{"formula": "ordered InP₀.₅Sb₀.₅", "sg": "P4̄m2", "xc": "PBE", "unit-cell parameter a [Å]": 4.448, "cell length c [Å]": 6.314, "density ρ [g/cm^3]": 5.084, "average nearest-neighbor distance ⟨dNN⟩ [Å]": 2.684}
{"formula": "LaZnKH₆", "sg": "P3m1", "xc": "PBE", "volume [A^3/atom]": 11.4}
{"formula": "praseodymium nitride", "sg": "Fm3̄m", "case": "biaxial ε∥ = +0.5%, (001) plane", "xc": "r2SCAN", "calculated band gap [eV]": 0.00, "experimental value": "unstrained PrN (Fm-3m): smallest direct gap = 1.03 eV (optical absorption edge)"}
{"formula": "Ti₄NbZr₃Si₈", "sg": "Pmm2", "case": "biaxial ε∥ = -1.6%, (001) plane", "xc": "PBE", "maximum distance from Zr to its first-shell neighbors [Å]": 3.164, "lattice strain Δd/d0 of the (001) planes [%]": 2.579}
{"formula": "ordered NiGe₀.₅Si₀.₅", "sg": "Pmc2₁", "case": "biaxial ε∥ = -2.4%, (001) plane", "xc": "rev-vdW-DF2", "density of states within about 0.2 eV of the Fermi energy [states/eV per atom]": 0.281, "strain energy Es [meV atom⁻¹]": 8.179, "half-trace of the in-plane stress tensor (compression negative) [GPa]": -4.260}
{"formula": "ordered PdSi₀.₅Ge₀.₅", "sg": "P2₁", "xc": "PBE", "remark": "doubtful", "maximum distance from Pd to its first-shell neighbors [Å]": 3.147}
{"formula": "SnAg", "sg": "R3̄m", "xc": "PET-OMAD-S (machine-learned potential)", "E_form [eV per atom]": 0.03}
{"formula": "ZrTiPb₂O₆", "sg": "P4/mcc", "xc": "PBEsol", "lowest optical phonon frequency at Γ (imaginary shown as negative) [cm-1]": -269.4}
{"formula": "GeSb₂SeTe₃", "case": "ultrathin sheet", "xc": "PBE", "unit-cell parameter a [Å]": 4.208, "average nearest-neighbor distance ⟨dNN⟩ [Å]": 2.955, "height difference Δz between the highest and lowest atoms [Å]": 10.90}
{"formula": "MgZnTe2", "sg": "P3m1", "case": "+3% biaxial strain in the (11-20) plane", "xc": "RPBE", "strain energy Es [meV atom⁻¹]": 11.52, "half-trace of the in-plane stress tensor (compression negative) [GPa]": 1.848}
{"formula": "NiPdGeSi", "sg": "Pm", "xc": "PBEsol", "density of states within about 0.4 eV of the Fermi energy [states/eV per atom]": 0.281}
{"formula": "LiKHI", "sg": "P4mm", "case": "(100) plane strained biaxially by +3%, remaining dimensions unchanged", "xc": "GW (G0W0@PBE)", "calculated lowest direct band-gap energy E_dir [eV]": 5.621}
{"formula": "Ba2HfPbO6", "sg": "P4/mmm", "xc": "HSE06@PBE", "calculated band gap [eV]": 1.99}
{"formula": "cubic perovskite lead metastannate", "xc": "PBEsol", "E_form [eV per atom]": -1.46}
{"formula": "ordered ZnS₀.₅Se₀.₅", "sg": "P3m1", "case": "under uniaxial strain of +1.5% in the [112̄0] direction", "xc": "WC", "calculated band gap [eV]": 1.19}
{"formula": "AlIn₂ScO₆", "sg": "R3", "xc": "vdW-DF2", "remark": "doubtful: it includes the strain energy of another functional's geometry", "E_form [eV per atom]": -2.62}
{"formula": "ZrSSe", "sg": "R3m", "case": "fixed MoSSe cell", "xc": "LDA", "density of states within about 0.2 eV of the Fermi energy [states/eV per atom]": 0.786, "average vF [10⁵ m/s]": 2.512}
{"formula": "barium selenide", "sg": "Fm3̄m", "case": "fixed BaS cell", "xc": "r2SCAN", "average nearest-neighbor distance ⟨dNN⟩ [Å]": 3.221, "mean bond length between the Se site and its 6 nearest neighbours [Å]": 3.221}
{"formula": "PdPtGeSi", "sg": "P2₁/m", "case": "fixed PtNiGeSi cell", "xc": "PBE", "density of states within about 0.2 eV of the Fermi energy [states/eV per atom]": 0.261}
{"formula": "indium(I) iodide", "case": "ultrathin sheet", "xc": "PBE", "remark": "without LO-TO splitting", "highest optical phonon frequency at Γ [cm-1]": 101}
{"formula": "V₃HfO₈", "sg": "P4̄m2", "xc": "MACE-MPA-0 (machine-learned potential)", "remark": "without LO-TO splitting", "highest optical phonon frequency at Γ [cm-1]": 641}
{"formula": "YTaO4", "sg": "P21", "case": "+0.8% biaxial strain in the (001) plane", "xc": "PBE", "calculated band gap [eV]": 3.14, "experimental value": "unstrained YTaO4 (phase not stated): optical gap = 5.0 eV (luminescence excitation spectrum)"}
{"formula": "ordered Mg₀.₅Zn₀.₅O", "sg": "R3̄m", "xc": "PET-MAD-S 1.6 (machine-learned potential)", "volume [A^3/atom]": 9.5}
{"formula": "Ag2Se", "sg": "Fm-3m", "case": "+2.4% biaxial strain in the (001) plane, other dimensions held", "xc": "PBE", "remark": "without LO-TO splitting", "highest optical phonon frequency at Γ [cm-1]": 60}
{"formula": "MnCdSeTe", "sg": "Cm", "case": "biaxial ε∥ = -0.5%, (001) plane", "xc": "SevenNet-l3i5 (machine-learned potential)", "volume [A^3/atom]": 30.5}
{"formula": "InCu₂ScO₄", "sg": "P2/m", "case": "under uniaxial strain of -3% in the [100] direction", "xc": "PBEsol", "volume [A^3/atom]": 13.0}
{"formula": "MoSeTe", "sg": "P63mc", "xc": "r2SCAN+rVV10", "C13 [GPa]": 11.99, "C33 [GPa]": 48.33, "C44 [GPa]": 17.39, "Poisson's ratio (Voigt–Reuss–Hill average)": 0.209}
{"formula": "SnGeSi₄", "sg": "P3m1", "case": "under uniaxial strain of -0.75% in the [11̄00] direction", "xc": "MACE-MPA-0 (machine-learned potential)", "volume [A^3/atom]": 23.1}
{"formula": "Ba2ZrTiO6", "sg": "Pmm2", "case": "+0.8% uniaxial strain along [100]", "xc": "PBEsol", "unit-cell parameter a [Å]": 4.135, "unit-cell edge length b [Å]": 8.094, "cell length c [Å]": 4.153, "density ρ [g/cm^3]": 6.088, "average nearest-neighbor distance ⟨dNN⟩ [Å]": 2.142, "shortest O–neighbor distance in the first coordination shell [Å]": 1.822}
{"formula": "manganese disulfide", "sg": "Pnnm", "xc": "r2SCAN", "remark": "doubtful", "density of states within about 0.2 eV of the Fermi energy [states/eV per atom]": 0.204}
{"formula": "rock-salt hafnium nitride", "sg": "Fm3̄m", "xc": "PBEsol", "C44 [GPa]": 126.7, "Poisson's ratio (Voigt–Reuss–Hill average)": 0.255, "polycrystalline P-wave velocity [km/s]": 6.054, "speed of sound (shear waves, polycrystal) [km/s]": 3.471, "θD^el [K]": 509.5, "experimental value": "C44 = 150 GPa (rock salt), Poisson's ratio = 0.25 (cubic), Debye temperature = 421 K (B1, calorimetric, computed per mole of metal atoms only, low-temperature specific heat)"}
{"formula": "SnPdSe", "sg": "P2₁3", "xc": "MACE-MPA-0 (machine-learned potential)", "volume [A^3/atom]": 21.9}